First-principles data

- SnZrBa₂O₆ (P4/mmm, #123): HSE06@PBE calculated band gap 5.21 eV; vs measured: BaZr0.5Sn0.5O3 (alloy, Pm-3m): band gap = 4.2 eV (UV-vis diffuse reflectance at room temperature)
- AuMn (Pm-3m), neutral Mn vacancy, 32-atom cell: r2SCAN D(E) averaged from about 0.4 eV below to about 0.4 eV above EF 0.430 states/eV per atom, spin polarisation of the electronic states near the Fermi level -1.35 %, net μ_spin per cell 4.23 μB, maximum atom-resolved spin moment 4.194 μB
- (0001)-oriented hexagonal tungsten disilicide surface (P6₂22, #180), 6.6 Å thin film: PBEsol γ_surf 2.27 J m-2
- ordered Ba₀.₂₅Sr₀.₇₅ZrO₃ (Im-3m, #229): SevenNet-0+D3(BJ) (machine-learned potential) mean atomic volume 14.7 Å^3/atom